First-principles data

* CuAlTe2 (I-42d): PBEsol bulk modulus B 58 GPa
* geikielite (MgTiO3) (R-3), at 2.5 GPa: PBEsol bulk modulus B 185 GPa; vs observed: MgTiO3 (R-3): bulk modulus 161 GPa (single crystal, high-pressure single-crystal X-ray diffraction)
* PdMgF6 (R-3): PBEsol bulk modulus B 35 GPa
* C1 In1 Lu3 (Pm-3m, cubic): PBEsol bulk modulus B 94 GPa
* cubic LaH2: PBEsol bulk modulus B 67 GPa; vs observed: bulk modulus 66.7 GPa (at room temperature, by high-pressure x-ray diffraction)
* C15 CaIr2: PBEsol bulk modulus B 186 GPa
* Ca3 Cl3 Sb1 (Pm-3m, cubic): LDA bulk modulus B 39 GPa
* L10 PtZn, at 5 GPa: PBEsol bulk modulus B 230 GPa
* L12 LaPd3: PBEsol bulk modulus B 132 GPa
* antifluorite Na2O, at 7.5 GPa: PET-OMAD-S (machine-learned potential) bulk modulus B 78 GPa; vs observed: Na2O (Fm-3m) at ambient pressure: bulk modulus 55.6 GPa (synchrotron powder X-ray diffraction in a diamond anvil cell)
* Al1 C1 Nb1 (P4/nmm, tetragonal): SevenNet-0 (machine-learned potential) (remark: doubtful: the cell is unstable against strain in DFT) bulk modulus B 158 GPa
* N2 V1 W1 (Imm2, orthorhombic): r²SCAN bulk modulus B 379 GPa
* rock-salt ScAs (Fm-3m): PET-OMAD-S (machine-learned potential) bulk modulus B 89 GPa
* Na2IBr (P4/mmm): LDA bulk modulus B 23 GPa
* Ag2 Ir1 Rh1 (P3m1, trigonal): r²SCAN bulk modulus B 179 GPa
* NaLiH2 (P4/mmm): PBEsol bulk modulus B 29 GPa
* N2 Sc1 Y1 (P-4m2, tetragonal): PBEsol bulk modulus B 132 GPa
* Al1 C2 Hf1 (P-6m2, hexagonal): PBEsol bulk modulus B 168 GPa
* TiSi2C3 (I-4m2): PBEsol bulk modulus B 200 GPa
* C1 Hf1 Mo1 (P3m1, trigonal): PBEsol bulk modulus B 222 GPa
* K1 Nb1 S2 (P6_3/mmc, hexagonal): PBEsol bulk modulus B 78 GPa
* I4 K3 Na1 (Pm-3m, cubic): PBEsol bulk modulus B 13 GPa
* rocksalt LiCl (Fm-3m, cubic), at 2.5 GPa: PBEsol bulk modulus B 46 GPa; vs observed: LiCl (Fm-3m) at ambient pressure: bulk modulus 29.8 GPa
* Al1 Ga1 N2 (R3m, rhombohedral), +0.8% biaxial strain in the (0001) plane: PBEsol bulk modulus B 185 GPa
* Al1 Cu2 Pt1 (P-3m1, trigonal): r²SCAN bulk modulus B 170 GPa
* Ti2CuAl (P4/mmm): EAM (force field) bulk modulus B 87 GPa
* Al6 Nb1 W1 (Cmmm, orthorhombic): r²SCAN bulk modulus B 148 GPa
* rocksalt ZrB (Fm-3m, cubic): PET-OMAD-S (machine-learned potential) bulk modulus B 136 GPa
* C1 Si2 Sn1 (Fmm2, orthorhombic), +1% uniaxial strain along [001]: PBEsol bulk modulus B 97 GPa
* Ag2 Cu1 Ti1 (P3m1, trigonal): EAM (force field) bulk modulus B 108 GPa
* defect chalcopyrite HgGa2S4 (I-4, tetragonal): PBEsol bulk modulus B 41 GPa; vs observed: bulk modulus 48.1 GPa (defect chalcopyrite, powder, high-pressure experiment)
* h-ScN (P6_3/mmc, hexagonal): PBEsol bulk modulus B 171 GPa; vs observed: ScN (Fm-3m): bulk modulus 221 GPa (powder, synchrotron XRD in a diamond anvil cell to 53.9 GPa)